Simulation summary

MS2 predicts that HfW2NbSe8 (Pmm2) has a density of states within about 0.4 eV of the Fermi level of 0.493 states/eV per atom.
PBEsol predicts that ordered Cd0.5Zn0.5SiO3 (R3) (+3% uniaxial strain along [1-100], other dimensions held) has an energy relative to the unstrained cell of 9.654 meV/atom and a uniaxial stress, positive in tension of 10.24 GPa.
PET-OMat-S (machine-learned potential) predicts that Al8N5P3 (P3m1) has a lowest optical phonon at the zone centre (negative if imaginary) of 42.23 cm⁻¹.
r2SCAN+rVV10 predicts that Al3Co (P4/mmm) has a volume of 13.7 Å³ per atom.
MACE-MPA-0 (machine-learned potential) gives Ti2Nb2VN5 (R3m) an elastic constant C44 of 181.0 GPa, a Poisson's ratio (Hill average) of 0.297, a longitudinal speed of sound in a polycrystal of 8.078 km/s, a transverse speed of sound in a polycrystal of 4.341 km/s and an elastic Debye temperature of 672.1 K.
SevenNet-l3i5+D3(BJ) (machine-learned potential) gives K4SbTaO6 (P3) (-3% uniaxial strain along [0001]) an energy relative to the unstrained cell of 6.199 meV/atom and a uniaxial stress, positive in tension of -4.040 GPa.
PBE gives a sheet of BiSb3Se6 an electron affinity of 5.01 eV.
PBEsol predicts that wurtzite GaAs has a volume of 23.0 Å³ per atom. Experiment gives GaAs (F-43m) a volume of 22.59 Å³/atom (diffraction).
PET-MAD-S 1.6 (machine-learned potential) gives Ga2Sr (P6/mmm) a bulk modulus of 47 GPa.
rev-vdW-DF2 gives NiFeSSe (Pmm2) (-1% biaxial strain in the (001) plane) a lattice constant a of 3.637 Å, a lattice constant b of 3.651 Å, a lattice constant c of 5.140 Å, a density of 5.487 g/cm³, a mean distance to the nearest neighbour of 2.240 Å and a shortest distance from Fe to its first shell of neighbours of 2.203 Å.
PBEsol predicts that ordered AlAs0.5Sb0.5 (P-4m2) has a theoretical band gap of 0.65 eV.
PBE+D3(BJ) gives Hf3S4Se2 (P-3m1) (+2% biaxial strain in the (0001) plane) a volume of 23.1 Å³ per atom.
MS2 predicts that Mn3CuZn4 (Im-3m) has a net magnetic moment of 0.00 μB per atom.
LDA predicts that CrSBr (Pmmn) (at 6 GPa) has a volume of 18.2 Å³ per atom.
BLYP predicts that cubic K2SiF6 (Fm-3m) (-0.8% uniaxial strain along [001]) has a volume of 15.0 Å³ per atom. Measurements on unstrained K2SiF6 (Fm-3m) find a volume of 14.47 Å³/atom (diffraction).
PBEsol predicts that Ni4PtMn5 (P4/mmm) has a density of states within about 0.2 eV of the Fermi level of 0.682 states/eV per atom, a spin polarisation near the Fermi level of -44.34 % and a largest spin moment on one atom of 3.510 μB.
PBEsol predicts that LuRhCo (Imma) (-1.5% biaxial strain in the (001) plane) has a longest distance from Rh to its first shell of neighbours of 3.049 Å and a strain normal to the (001) plane of 1.726 %.
MACE-MPA-0 (machine-learned potential) predicts that ordered KCl0.5Br0.5 (R-3m) (+0.8% biaxial strain in the (0001) plane) has a volume of 35.4 Å³ per atom.
PBEsol gives Al4Ni4CoMn (P4mm) a net magnetic moment of 0.45 μB per atom.
HSE06 predicts that Sc2CdS4 (C2) has a theoretical band gap of 3.35 eV. As measured, Sc2CdS4 (spinel, Fd-3m) has a band gap of 2.3 eV.
r²SCAN predicts that ordered In0.75Ga0.25As (P3m1) has a volume of 27.1 Å³ per atom.
HSEsol predicts that Cd2Zn3Se4Te (Imm2) (+1.5% biaxial strain in the (001) plane) has a theoretical band gap of 1.30 eV.
PBE+D3 gives ZnPbTe2 (P3m1) (remark: without LO-TO splitting) a highest zone-center phonon frequency of 191 cm⁻¹.
PBEsol gives MoCo2Al (P4/mmm) (on the lattice of TiCo2Al) a net magnetic moment of 0.70 μB per atom.